We ran DFT (LDA) on ZrAl in Pnma, orthorhombic and found that its V/N is 18.6 A^3/atom.
When NaLiAl2O4 in R-3m, rhombohedral ((2+2) SL) is calculated with PET-MAD-S 1.6 (machine-learned potential), the V/N is 8.6 A^3/atom.
We ran Stillinger-Weber (force field) on CdZnS2 in P-4m2, tetragonal and found that its V/N is 22.2 A^3/atom.
We ran DFT-PBEsol on CaEu5Zn4Ga2 in I4/mmm, tetragonal and found that its V/N is 24.2 A^3/atom.
When MgZnO2 in P3m1, trigonal ((0001) biaxial strain, ε = +2%) is calculated with SCAN, the V/N is 11.9 A^3/atom.
We ran PET-OMAD-S (machine-learned potential) on AuCu4In3 in Pmm2, orthorhombic and found that its V/N is 17.7 A^3/atom.
We ran DFT-PBEsol on BN in F-43m (-0.5% uniaxial strain along [111]) and found that its V/N is 5.8 A^3/atom. Experimentally, unstrained BN (F-43m) has a volume of 5.91 Å³/atom (diffraction).
When TiNbGe in Ima2, orthorhombic is calculated with MACE-MPA-0 (machine-learned potential), the V/N is 16.5 A^3/atom.
When IrCu3 in Pmmm, orthorhombic is calculated with r²SCAN+SOC, the V/N is 12.4 A^3/atom.
We ran hybrid DFT (HSE06) on RhPdZnAl in P4mm, tetragonal and found that its V/N is 13.6 A^3/atom.
When V5Ni in Cmmm (at 4.5 GPa) is calculated with HISS, the V/N is 12.2 A^3/atom.
When La2InNiB2N2 in P-4m2, tetragonal is calculated with DFT-PBEsol, the V/N is 14.2 A^3/atom.